Computed values

Formula & Symmetry & Case & Functional & Remark & Volume [Å³ per atom] & expt. \\
\hline
C$_{23}$H$_{11}$F$_{5}$O$_{2}$S$_{2}$ & P-1, No. 2 & - & rVV10 & - & 10.5 & volume 11.21 Å³/atom (293 K, diffraction) \\
Hg$_{2}$CdSeTe$_{2}$ & P3m1, No. 156 & - & PBEsol & - & 32.4 & - \\
Pb$_{4}$S$_{3}$Te & C2/m, No. 12 & -0.75% [100] uniaxial strain & CHGNet 0.3.0 (machine-learned potential) & - & 29.2 & - \\
AlB2-type manganese diboride & - & - & TM & not the ground state & 7.4 & volume 7.93 Å³/atom (diffraction) \\
monoclinic CoGe & C2/m & - & HSE06 & - & 12.8 & - \\
CoRu5Sn6 & C2/m & -1.2% biaxial strain in the (001) plane & HSE06 & doubtful & 19.0 & - \\
Y3FeGa5 & P-62m & - & HSE06 & doubtful & 19.9 & - \\
NiCu$_{5}$ & P-3m1, No. 164 & - & EAM (force field) & - & 11.7 & - \\
TaZn$_{7}$ & Fm-3m, No. 225 & - & r²SCAN & - & 14.8 & - \\
Ga$_{5}$P$_{2}$AsSb$_{2}$ & Imm2, No. 44 & - & r²SCAN & - & 24.0 & - \\
Ge$_{2}$SeTe & Cm, No. 8 & - & r2SCAN+rVV10 & - & 26.1 & - \\
C$_{10}$H$_{10}$Br$_{4}$ & P2$_{1}$/c, No. 14 & - & rVV10 & - & 12.3 & volume 12.87 Å³/atom (298 K, diffraction) \\
Cs$_{2}$Rb$_{2}$Mg$_{4}$Sb$_{3}$As & I4mm, No. 107 & - & LDA & - & 31.8 & - \\
Sn2Ge2SeSTe2 & Pm & at 2 GPa & r²SCAN & - & 26.1 & - \\
wurtzite-derived zinc silicon nitride & - & - & WC & - & 10.3 & - \\
CaPdP & Pmc2$_{1}$, No. 26 & - & HSE03 & - & 19.8 & - \\
Ti$_{3}$Co$_{3}$Si$_{2}$Ge & P-6, No. 174 & - & PBEsol & - & 12.8 & - \\
Y$_{2}$AuCu & Pmc2$_{1}$, No. 26 & - & PBEsol & - & 22.1 & - \\
TiVWCo$_{9}$ & R3m, No. 160 & (11-20) in-plane biaxial strain of -1.2% & r²SCAN & - & 10.8 & - \\
CsCl-type magnesium oxide & - & at p = 8 GPa & rigid-ion Morse (force field) & - & 8.6 & MgO (Fm-3m) at ambient pressure: volume 9.34 Å³/atom (296 K, diffraction) \\
B1 neptunium monotelluride & - & - & OFR2 & - & 29.3 & - \\
C$_{2}$H$_{6}$Br$_{2}$SSe & P2$_{1}$/c, No. 14 & at p = 0.5 GPa & r2SCAN+D3(BJ)-ATM & - & 14.5 & C2H6Br2SSe (P21/c) at ambient pressure: volume 14.88 Å³/atom (100 K, diffraction) \\
Ba$_{4}$Au$_{2}$BiP & Pmmm, No. 47 & - & PET-OMat-S+D3(BJ) (machine-learned potential) & - & 32.6 & - \\
Nb$_{2}$WSi$_{3}$C$_{6}$ & P3m1, No. 156 & - & r²SCAN & - & 12.1 & - \\